DFT results

1. InSb2S4Cl in C2/m, No. 12: DFT (PBE) ΔH_f -0.48 eV atom⁻¹
2. double perovskite Cs2NaFeCl6 in Fm-3m, No. 225: r2SCAN+rVV10 (remark: the highest of several; with HSE06's ε∞) LO phonon frequency at Γ 304 cm⁻¹
3. KI in Fm-3m: vdW-DF3-opt2 a 6.985 angstrom; vs observed: a = 7.06 Å
4. wurtzite-derived Zn2PN3, on the r2SCAN structure: GLLB-SC calculated smallest valence-to-conduction band separation at the same k-point 4.88 eV
5. SrHI3O9 in P21/c, No. 14: PBE0 calculated VBM–CBM gap 5.48 eV
6. corundum-type Mg4Ta2O9, on the r2SCAN structure: G0W0 from r2SCAN calculated VBM–CBM gap 6.94 eV
7. KFeO2 in Pbca: r2SCAN0 a 5.575 angstrom, unit-cell parameter b 11.181 angstrom, lattice parameter c 15.851 angstrom; vs observed: a = 5.6, b = 11.26, c = 15.941 Å (320 K, neutron powder diffraction, on the paper's own axes)
8. α-Zr in P63/mmc, No. 194: DFT-LDA elastic constant C33 176 GPa, elastic constant C44 18.1 GPa, elastic constant C66 38.4 GPa; vs observed: C33 = 173 GPa, C44 = 33.4 GPa (experimental value quoted from Landolt-Börnstein), C66 = 35.3 GPa (α, single crystal, 298 K)